[G0W0 from r²SCAN, plus r²SCAN's shift by spin-orbit coupling] rhombohedral bismuth(III) iodide [R-3, rhombohedral], lattice parameters and atomic positions from r2SCAN+rVV10: calculated band-gap energy = 2.34 eV; vs experimental value: optical gap = 1.81 eV (298 K, absorption edge, 200 um thick, optical transmission)
[HSEsol] cubic cadmium monosulfide [F-43m, cubic]: calculated band-gap energy = 2.03 eV; vs experimental value: band gap = 2.42 eV (sphalerite, 298 K)
[B3LYP] K₂ZnSn₂Se₆ [P4/ncc, tetragonal], lattice parameters and atomic positions from r2SCAN+rVV10: calculated band-gap energy = 2.77 eV; vs experimental value: K2ZnSn2Se6 (tetragonal): band gap = 1.71 eV
[QSGW] wurtzite zinc monosulfide, structure from r2SCAN relaxation: calculated band-gap energy = 4.38 eV; vs experimental value: band gap = 3.91 eV (2H, 2 K, gap at Gamma)
[HSE06] dimercury sulfate [P2/c, monoclinic]: calculated band-gap energy = 3.41 eV
[B3LYP] Sc₃CrO₆ [R-3, rhombohedral]: calculated band-gap energy = 5.10 eV
[CAM-B3LYP] orthorhombic silver metaniobate [Pbcm, orthorhombic], structure from r2SCAN relaxation: calculated band-gap energy = 6.26 eV; vs experimental value: band gap = 2.8 eV (polycrystal, UV-vis absorption)
[DD-r²SCANH with spin-orbit coupling] gallium monoarsenide, structure from r2SCAN relaxation: calculated band-gap energy = 1.26 eV; vs experimental value: band gap = 1.43 eV (sphalerite, at Γ)